First-principles data

r²SCAN+D3(BJ)+SOC predicts that ZrNbSb in I4/mmm (+2% biaxial strain in the (100) plane) has a DOS within ~0.2 eV of E<sub>F</sub> of 0.562 states/eV per atom, a strain energy E<sub>s</sub> of 6.980 meV atom⁻¹ and an average in-plane stress (σ<sub>xx</sub> + σ<sub>yy</sub>)/2 (tensile > 0) of 2.555 GPa.
GGA-PBEsol predicts that Cu<sub>5</sub>Ag in #189 has a minimum optical phonon frequency ω<sub>min</sub> at the Γ point (imaginary modes negative) of 103.3 cm⁻¹, a phonon resistivity ρ<sub>ph</sub> perpendicular to c at T = 300 K of 2.772 μΩ·cm, a c-axis ρ<sub>e</sub>-ph at 300 K of 2.600 μΩ·cm, a dimensionless electron–phonon coupling λ<sub>el</sub>-ph of 0.177 and an electron mean free path at 300 K of 28.49 nm.
GW (G0W0@HSE06) gives beta-tellurium trioxide (-3% biaxial strain in the (11-20) plane) a calculated E<sub>g</sub> (direct) of 4.440 eV.
r²SCAN predicts that Ni3Sn-type InSc<sub>3</sub> has an average volume per atom of 23.2 Å³ per atom. Measurements on it find a volume of 23.13 Å³/atom (diffraction).
r²SCAN+D3(BJ) gives WTaSe<sub>3</sub>Te in #156 a minimum optical phonon frequency ω<sub>min</sub> at the Γ point (imaginary modes negative) of 20.01 cm⁻¹.
r²SCAN gives Be5SSe4 in R3m (remark: without LO-TO splitting) an ω<sub>max</sub>(Γ) of 612 cm⁻¹.
SevenNet-0 (machine-learned potential) predicts that KHO in #4 has an average volume per atom of 14.3 Å³ per atom. As measured, KHO (P21/c) has a volume of 14.04 Å³/atom (diffraction).
PET-OMAD-S (machine-learned potential) gives GaZn<sub>2</sub>InSr in #44 a heat of formation of -0.34 eV atom⁻¹.
HSE gives Cd6ZnS7 in R3m a calculated E<sub>g</sub> (direct) of 2.242 eV.
HSE predicts that Sn<sub>2</sub>Au in #166 (remark: doubtful) has a DOS within ~0.2 eV of E<sub>F</sub> of 0.480 states/eV per atom and an average Fermi velocity of 10.53 10⁵ m/s.
HSE predicts that ZrLiNaF<sub>6</sub> in #149 has a K<sub>0</sub> of 31 GPa.
SCAN gives NiCoHfSi<sub>3</sub> in #160 (+1% biaxial strain in the (0001) plane) a DOS within ~0.2 eV of E<sub>F</sub> of 0.333 states/eV per atom.
SevenNet-0 (machine-learned potential) predicts that zinc silicate in #65 has a minimum optical phonon frequency ω<sub>min</sub> at the Γ point (imaginary modes negative) of 80.84 cm⁻¹.
r²SCAN predicts that rock salt barium oxide (-0.5% biaxial strain in the (110) plane) has an average volume per atom of 21.2 Å³ per atom.
evGW0@PBEsol gives AlInSc<sub>2</sub>N<sub>4</sub> in #10 (+3.6% uniaxial strain along [100]) a calculated E<sub>g</sub> (direct) of 2.993 eV.
PET-OMAD-S (machine-learned potential) gives GaAl<sub>2</sub>N<sub>3</sub> in #146 an average volume per atom of 10.8 Å³ per atom.